| Compound | Symmetry | lab value | Method | Formation energy per atom [eV per atom] |
|---|---|---|---|---|
| CsCuS6 | P-1 | - | r²SCAN+D3 | -0.41 |
| vacancy-ordered double perovskite cesium hexabromostannate(IV) | - | - | HSE06 | -1.38 |
| cubic TbIG | Ia-3d, No. 230 | - | RPBE | -2.04 |
| monoclinic Li2MoO6Te | P21/c, No. 14 | - | r²SCAN+rVV10, corrected for spin-orbit coupling | -1.96 |
| full-Heusler TiCo2Si | - | formation enthalpy -245.6 kJ/mol (powder, 298 K, high-temperature direct synthesis calorimetry) | RPBE | -0.63 |
| hexagonal vanadium diboride | - | formation enthalpy -48.7 kcal/mol (298 K) | BEEF-vdW, with its ensemble's spread | -0.74 |
| cubic Cr23C6 | Fm-3m, No. 225 | formation enthalpy -327 kJ/mol (298 K) | GGA-PBE | -0.08 |
| δ-dierbium trisulfide | - | - | optB88-vdW | -2.24 |
| Tl2Hg3Te4 | C2/c | - | LDA | -0.15 |
| monoclinic dibismuth trimolybdenum dodecaoxide | P21/c, No. 14 | - | HSE06 | -1.72 |
| fluorite-type cobalt disilicide | - | formation enthalpy -24.6 kcal/mol, or -0.356 eV/atom (298 K) | vdW-DF3-opt2 | -0.47 |
| Pb3(B3O7)(NO3) | Pnma | - | r²SCAN+D4 | -1.77 |
| BIBO (BIBO) | - | - | PBE0 | -2.21 |
| inverse spinel magnesium thioindate | Imma, No. 74 | - | vdW-DF2 | -0.92 |
| cubic Cd4As2Br3 | Pa-3, No. 205 | - | PBE+D3 | -0.46 |
| ZrGeO4 | I41/a | - | HSE06 | -2.66 |
| cubic Os2RbO6 | Fd-3m, No. 227 | - | r²SCANh | -1.27 |
| defect chalcopyrite cadmium indium telluride | - | - | r²SCAN | -0.51 |
| CrB-type NbB | Cmcm | - | revTPSS | -0.88 |
| Bi3(TeO6)(BO3) | P63 | - | HSE06 | -1.41 |
| D022 niobium trialuminide | - | - | PET-OMat (a learned potential that was trained on PBE), at its own relaxed structure and not DFT's | -0.42 |
| monoclinic potassium triborate | P21/c, No. 14 | K2B6O10 (phase not stated): formation enthalpy -1107.4 kcal/mol (polycrystal, 298 K, solution calorimetry) | RPBE | -2.30 |
| A15 Mo3Ga | Pm-3n | formation enthalpy -66.4 kJ/mol, or -0.172 eV/atom (powder, high-temperature direct synthesis calorimetry) | rev-vdW-DF2 | -0.15 |
| orthorhombic caesium hydroxide | Cmc21, No. 36 | CsOH (II): formation enthalpy -407 kJ/mol | SCAN | -1.43 |
| cubic Ta2Sn2O7 | Fd-3m, No. 227 | - | rVV10 | -2.44 |
| Heusler GaMnRu2 | Fm-3m, No. 225 | - | MS2 | -0.39 |
| B11 ZrAg | P4/nmm | - | revPBE | -0.12 |
| C14 Mn2Nb | - | formation enthalpy -45.2 kJ/mol (at 298 K, by drop calorimetry) | r²SCAN0 | 0.15 |
| tetragonal Ta2Mn3O8 | I41/a, No. 88 | - | BLYP | -2.33 |
| geversite (platinum diantimonide) | - | formation enthalpy -159.6 kJ/mol (powder, high-temperature direct synthesis calorimetry) | GGA-PBE | -0.46 |
| CeS | Fm-3m | formation enthalpy -459.4 kJ/mol (298 K) | r²SCAN+D4 | -2.37 |
| skutterudite Os4EuSb12 | - | - | PBE+D3 | -0.17 |